Calculated properties

1. Se2Si (Ibam, No. 72), at 4 GPa: HSE06+D3 a-axis lattice constant 5.588 Å, lattice constant b 8.927 Å, unit cell dimension c 5.709 Å, mass per unit volume 4.339 g/cm³, nearest-neighbor distance averaged over all atoms 2.258 Å, shortest center-to-vertex distance in the Se coordination polyhedron 2.258 Å [experiment: Se2Si (Ibam): a = 5.76, b = 6.03, c = 9.76 Å (diffraction, on the paper's own axes); Se2Si (Ibam) at ambient pressure: density = 3.65 g/cm³]
2. Al5Bi3Ga2P4 (R3m, No. 160): r2SCAN+D3(BJ) (remark: doubtful: it includes the strain energy of another functional's geometry) formation energy -0.2 eV atom⁻¹
3. Hf3PtS3Se5 (P3m1, No. 156), -2% biaxial strain in the (0001) plane: r²SCAN (remark: doubtful: the gap is so narrow that the bands may be crossed or inverted) calculated minimum vertical band gap 1.135 eV
4. Al3AsInP3 (P3m1, No. 156): LAK cell volume per atom 23 A^3/atom
5. Cu2Ti3 (I4/mmm, No. 139), at 4 GPa: HSE03 density of electronic states g(E) within roughly 0.2 eV on either side of the Fermi level 0.822 states/eV per atom
6. wurtzite BP, +2.25% biaxial strain in the (11-20) plane, other dimensions held: GFN1-xTB (tight binding) minimum optical phonon frequency ω_min at the Γ point (imaginary modes negative) 195.9 cm⁻¹
7. Mg2ScSn (P4/mmm): PBEsol cell volume per atom 21 A^3/atom
8. CaLiLuIn (F-43m): PBEsol density of electronic states g(E) within roughly 0.2 eV on either side of the Fermi level 0.620 states/eV per atom, average v_F 3.889 10⁵ m/s, G_VRH 28.13 GPa, Young's modulus E in the Hill approximation 69.01 GPa, elastic stiffness coefficient c11 63.48 GPa, elastic stiffness coefficient c12 31.35 GPa